Calculated properties

compound & space group & case & theory & remark & result & observed \\
\hline
tetragonal CoFe$_2$Ni & P4/mmm, No. 123 & - & r²SCAN+SOC & - & total magnetic moment per atom 2.0 Bohr magnetons per atom & - \\
tetragonal Be$_3$Cd$_2$Te$_5$ & I$\bar{4}$m2, No. 119 & - & GGA-PBEsol & - & harmonic average of the effective mass of holes over crystal directions 0.258 m0; VRH shear modulus G 24.91 GPa; Hill Young's modulus E$_H$ 64.39 GPa; C11 87.96 GPa; C12 23.29 GPa & - \\
monoclinic GaMg & C2/m, No. 12 & +1.6% uniaxial strain along [001] & PET-MAD-S 1.6 (machine-learned potential) & - & cell volume per atom 19 Å³ per atom & unstrained GaMg (I41/a): volume 19.16 Å³/atom (diffraction) \\
trigonal AlInS$_6$W & P$\bar{3}$1c, No. 163 & - & PET-MAD-S 1.6 (machine-learned potential) & - & C44 25.86 GPa; polycrystalline Poisson's ratio ν (Hill average) 0.323; polycrystalline longitudinal sound velocity 5.187 km/s; polycrystalline shear wave velocity 2.655 km/s; Debye temperature Θ$_D$ from the average sound velocity 326.1 K & - \\
monoclinic GeMoSiTaV$_2$ & Pm, No. 6 & - & r2SCAN meta-GGA & - & average Mo-site bond length (5 nearest neighbors) 2.576 Å & - \\
zinc-blende ZnO & - & - & DD-RSH-CAM & - & photon energy at which the absorption coefficient reaches 10 μm⁻¹ 3.318 eV; reflectance at 589 nm 11.84 %; RI at 589 nm 2.049; optical constant k at λ = 589 nm 0.000; RI at 193 nm 1.879; optical constant k at λ = 193 nm 0.425 & ZnO (wurtzite, P63mc): refractive index 2.008 (one of two listed values) \\
Cl6 In2 K1 Ti1 & R3 & -3% [1$\bar{1}$00] uniaxial strain & GGA-PBEsol & - & total magnetic moment per atom 0.1 Bohr magnetons per atom & - \\
orthorhombic PdPtSi$_2$ & Pmc2$_1$, No. 26 & - & GGA-PBEsol & - & cell volume per atom 15 Å³ per atom & - \\
tetragonal rubidium perrhenate & I4$_1$/a, No. 88 & +3% biaxial strain in the (100) plane & GGA-PBEsol & - & E$_{strain}$ 2.762 meV atom⁻¹; mean biaxial stress (tension positive) 0.763 GPa & - \\
Nb3V2W3 & Immm & - & HSE06 hybrid DFT & - & cell volume per atom 16 Å³ per atom & - \\
orthorhombic Co$_6$TaTi & Pmm2, No. 25 & +2% biaxial strain in the (001) plane & GGA-PBEsol & - & cell volume per atom 12 Å³ per atom & - \\
monoclinic Al$_2$Co$_3$NiPtTi$_3$ & Cm, No. 8 & -1.2% uniaxial strain along [010] & r2SCAN meta-GGA & - & cell length a 12.81 Å; lattice constant b 4.144 Å; c-axis lattice parameter 5.212 Å; crystallographic density D$_x$ 7.869 g cm⁻³; nearest-neighbor distance averaged over all atoms 2.519 Å; distance from platinum to the closest atom in its first coordination shell 2.592 Å & - \\
monoclinic C$_6$Ta$_5$V & C2/m, No. 12 & - & BEEF-vdW & doubtful: it includes the strain energy of another functional's geometry & ΔE$_f$ -0.6 eV per atom & - \\
rhombohedral BaGe$_2$O$_6$Zn & R$\bar{3}$, No. 148 & - & mBJ & doubtful & harmonic average of the effective mass of holes over crystal directions 2.872 m0 & - \\
trigonal AcAgO$_6$Te & P312, No. 149 & - & SevenNet-l3i5 (machine-learned potential) & - & lowest zone-centre optic mode frequency (negative when imaginary) 91.35 1/cm & - \\
monoclinic Cu$_2$In$_2$STe$_3$ & C2, No. 5 & +2.4% uniaxial strain along [001], other dimensions held & HSE06 hybrid DFT & - & computed minimum vertical band gap 0.975 eV; E$_{strain}$ 2.726 meV atom⁻¹; longitudinal stress in uniaxial tension (+) or compression (−) 1.810 GPa & - \\
ScRuZn5 & P4/mmm & +2.4% biaxial strain in the (001) plane, other dimensions held & HSE06 hybrid DFT & - & density of states within about 0.2 eV of the Fermi energy 0.527 states/eV per atom; E$_{strain}$ 10.59 meV atom⁻¹; mean biaxial stress (tension positive) 3.940 GPa & - \\
tetragonal AuCuTa & P4/nmm, No. 129 & - & PET-OMat-S (machine-learned potential) & without LO-TO splitting & highest optical phonon frequency at Γ 205 1/cm & - \\
hexagonal antimony pentachloride & P6$_3$/mmc, No. 194 & - & r²SCAN+D4 & - & electron effective mass 0.46 m0 & - \\
orthorhombic vanadium oxydifluoride & Imm2, No. 44 & spins up-up-down-down & LDA+U & - & highest spin magnetic moment among all atomic sites 0.764 μ_B; energy relative to the ferromagnetically initialized solution -0.131 meV per V atom & - \\
monoclinic CrFe$_3$Li$_4$O$_8$ & P2/m, No. 10 & -2.4% biaxial strain in the (001) plane & GGA-PBEsol & - & total magnetic moment per atom 0.4 Bohr magnetons per atom & - \\
CuWS4 & P2/c & at 2 GPa & HSE06 hybrid DFT & - & cell volume per atom 18 Å³ per atom & - \\
MgCd4S3Te2 & R3m & -3% uniaxial strain along [0001] & r2SCAN meta-GGA & - & computed energy gap 0.7 eV & - \\
AgPd2Sn4 & R-3m & on the lattice of AgCu2Sn4 & HSE06 hybrid DFT & - & computed energy gap 0.0 eV & - \\
triclinic F$_6$FeGe$_2$ & P$\bar{1}$, No. 2 & -1% biaxial strain in the (001) plane & r²SCAN+rVV10 & - & total magnetic moment per atom 0.4 Bohr magnetons per atom & - \\
orthorhombic FHMg & Ima2, No. 46 & - & HSE06 hybrid DFT & - & crystallographic density D$_x$ 2.318 g cm⁻³; nearest-neighbor distance averaged over all atoms 1.959 Å; cell length a 6.065 Å; lattice constant b 6.478 Å; c-axis lattice parameter 6.465 Å & - \\
tetragonal barium zirconate & I4/mcm, No. 140 & - & GGA-PBEsol & - & cell volume per atom 15 Å³ per atom & BaZrO3 (Pm-3m): volume 14.73 Å³/atom (diffraction) \\
rock-salt cadmium selenide & - & - & SCAN+rVV10 & - & cell volume per atom 23 Å³ per atom & CdSe (P63mc): volume 28.05 Å³/atom (diffraction) \\
monoclinic S$_3$Se$_3$Sn$_4$Zn$_2$ & C2/m, No. 12 & at 6 GPa & SG4 & - & density of states within about 0.4 eV of the Fermi energy 0.194 states/eV per atom & - \\
tetragonal Cr$_2$Pt$_2$Ta$_3$Ti & I4mm, No. 107 & - & HSE06 hybrid DFT & - & computed energy gap 0.0 eV & - \\
Ta6NiAl & Pm-3 & - & GGA-PBEsol & - & polycrystalline Poisson's ratio ν (Hill average) 0.309; polycrystalline longitudinal sound velocity 4.662 km/s; polycrystalline shear wave velocity 2.450 km/s; Debye temperature Θ$_D$ from the average sound velocity 320.4 K & - \\
monoclinic B$_3$InNP$_3$ & Pm, No. 6 & at 3 GPa & PET-OMat-S (machine-learned potential) & - & cell volume per atom 13 Å³ per atom & - \\